Calculated properties

According to MS2, BaCuTe2 (space group P4/nmm) (remark: doubtful: it includes the strain energy of another functional's geometry) has a formation energy from the elements of -0.97 eV/atom. At the hybrid DFT (HSE06) level, KUF6 (space group R-3) shows a formation energy from the elements of -3.69 eV/atom. Experiment gives KUF6 (C2/m) a formation enthalpy of -2715 kJ/mol (298.15 K, solution calorimetry).